Crystal	Space group	Case	Method	Remark	Average volume per atom [Å³ per atom]	lab value
wurtzite CdSe	P63mc	-2.4% uniaxial strain along [1-100]	OFR2	-	28.1	unstrained CdSe (P63mc): volume 28.05 Å³/atom (diffraction)
WSe2	P-6m2	-	rev-vdW-DF2	-	22.5	WSe2 (P63/mmc): volume 20.15 Å³/atom (diffraction)
La2GaTe	R-3m	-	HSE06	-	32.6	-
high cristobalite (SiO2)	-	+3% uniaxial strain along [111]	non-SCC DFTB (tight binding)	-	16.4	unstrained SiO2 (Fd-3m): volume 15.04 Å³/atom (diffraction)
LuCu4	I4/m	-	HSE03	-	14.9	-
Cs2NiTe2	C2/m	-	PBEsol	-	35.4	-
LuTaO4	I41/amd	-	SCAN	-	13.9	LuTaO4 (P2/c): volume 11.92 Å³/atom (diffraction)
BaZrAs2	P63/mmc	-	SevenNet-l3i5 (machine-learned potential)	-	27.4	-
CoNi3GeSi3	Pm	-	PET-OMat-S (machine-learned potential)	-	12.4	-
Al5NAs3Sb	Cm	-	PET-OMat-S (machine-learned potential)	-	22.4	-
TaMn4Mo5	P4/mmm	-	PBEsol	-	13.8	-
PbMgS2	P3m1	at 8 GPa	r²SCAN	-	24.3	-
CaO	Pm-3m	at 2 GPa	HSE06	-	12.2	CaO (Fm-3m) at ambient pressure: volume 13.91 Å³/atom (diffraction)
CrAu3	Pm-3m	+1% biaxial strain in the (001) plane	LDA	-	16.1	-
MnAgIn2Te4	I-42m	-	GAM	-	38.5	-
Cu6ZnO8	Fm-3m	-1% uniaxial strain along [111]	SevenNet-l3i5 (machine-learned potential)	-	12.6	-
GeTeF6	R-3	at 5 GPa	LDA	-	13.4	-
BaGe3Te4	Pm	-0.75% biaxial strain in the (100) plane	PBEsol	doubtful: it relaxed to a cell whose proportions differ from the given one's by over 8%	29.8	-
PtNiAl2	P4/mmm	-	HSE06	-	13.0	-
PbCdSe2	P3m1	at 4 GPa	PBEsol	-	29.9	-
BClBrI	P21/m	-1% biaxial strain in the (010) plane	HSE06+D3	-	36.1	-
Ag2CdSnSe2Te2	C2	-	optPBE-vdW	-	32.2	-
U2Fe3Si	P63/mmc	-	MACE-MPA-0 (machine-learned potential)	-	14.2	-
KBiSTe	R3m	R3m order with 33% unlike pairs	HSE06	-	31.9	-
Sc3Ga2Al2N7	R3m	-	PBEsol	-	9.8	-
Ru3Ni2Cu	P4mm	-	PET-OMat-S (machine-learned potential)	-	12.6	-
TaS	P63/mmc	-	r²SCAN	-	15.3	-
CuAu-ordered In0.5Ga0.5Sb	P-4m2	-	r²SCAN	-	32.0	-
CdSc2Zr	P4/mmm	-	SevenNet-l3i5 (machine-learned potential)	-	23.4	-
MnC18N5H16O4	P-1	+3% uniaxial strain along [001]	r²SCAN+rVV10	-	9.6	unstrained MnC18N5H16O4 (P-1): volume 9.96 Å³/atom (296 K, diffraction)
HfRuRhIn	P-43m	-	r²SCAN	-	16.5	-
chalcopyrite MgSiN2	I-42d	+2.4% biaxial strain in the (001) plane	LAK	-	10.7	-